First-principles data

Task: estimate the GAM result for the (001) face of monoclinic BeTlBr$_{3}$ [No. 12] (film 21.7 angstroms in thickness).
Answer: calculated smallest direct gap 3.791 eV

Task: estimate the PBEsol result for the (100) surface of CdSbP [C2] (4.4 Å film).
Answer: calculated smallest direct gap 1.005 eV

Q: What does HSEsol give for the (100) face of orthorhombic BaNb$_{2}$O$_{6}$ [No. 55] (film 9.1 angstroms in thickness)?
A: The calculated smallest direct gap is 4.443 eV.
Measurements on bulk BaNb2O6 (C2221) find a band gap of 3.84 eV (powder, diffuse reflectance).

Task: estimate the HSE06 result for the (010) face of monoclinic InGa$_{2}$As$_{2}$Sb [No. 8] (film 8.4 angstroms in thickness).
Answer: calculated smallest direct gap 1.630 eV

Q: What does vdW-DF3-opt1 give for a free-standing 2D crystal of tetragonal In$_{2}$PbF$_{4}$ [No. 139] (3-layer stack)?
A: The calculated smallest direct gap is 1.937 eV.

Task: estimate the HISS result for the (11$\bar{2}$0) face of trigonal CsScCdBr$_{6}$ [No. 149] (film 14.0 angstroms in thickness).
Answer: calculated smallest direct gap 4.743 eV

Q: What does HSE06 give for the (10-10) surface of InGeO3 [P-31m] (9.2 Å film)?
A: The calculated smallest direct gap is 2.507 eV.

Task: estimate the HSE06 result for the (100) face of orthorhombic In$_{3}$Al$_{2}$P$_{2}$As$_{3}$ [No. 44] (film 8.2 angstroms in thickness).
Answer: calculated smallest direct gap 1.960 eV

Task: estimate the rev-vdW-DF2 result for hexagonal ZrSe$_{2}$ [No. 186].
Answer: calculated smallest direct gap 1.016 eV
In the lab, ZrSe2 (P-3m1) shows a smallest direct gap of 1.61 eV.

Task: estimate the HSE06+D3(BJ) result for a free-standing 2D crystal of trigonal RhTeBr [No. 156] (number of layers: 1).
Answer: calculated smallest direct gap 2.699 eV

Task: estimate the HSE06 result for tetragonal Rb$_{2}$PdH$_{4}$ [No. 136].
Answer: calculated smallest direct gap 4.333 eV

Q: What does HSE06+D3(BJ) give for a free-standing 2D crystal of monoclinic SnH$_{2}$F$_{2}$ [No. 4] (2-layer stack)?
A: The calculated smallest direct gap is 5.356 eV.

Q: What does HSE06+D3 give for orthorhombic HfNAt [No. 59]?
A: The calculated smallest direct gap is 1.934 eV and the hole mass (harmonic mean over directions) is 0.292 m_e.

Q: What does r2SCAN+rVV10 give for the (11$\bar{2}$0) face of hexagonal Sc$_{2}$CS [No. 194] (film 8.5 angstroms in thickness)?
A: The calculated smallest direct gap is 0.557 eV.

Task: estimate the r2SCAN result for the (110) face of orthorhombic Cu$_{2}$HgGeSe$_{2}$Te$_{2}$ [No. 42] (film 11.9 angstroms in thickness) (remark: doubtful: the gap is so narrow that the bands may be crossed or inverted).
Answer: calculated smallest direct gap 0.272 eV

Task: estimate the rev-vdW-DF2 result for a free-standing 2D crystal of monoclinic MgGeO$_{3}$ [No. 11] (number of layers: 1).
Answer: calculated smallest direct gap 3.746 eV
In experiments on bulk MgGeO3 (Pbca), the optical gap is 5.68 eV (polycrystal, 295 K, diffuse reflectance).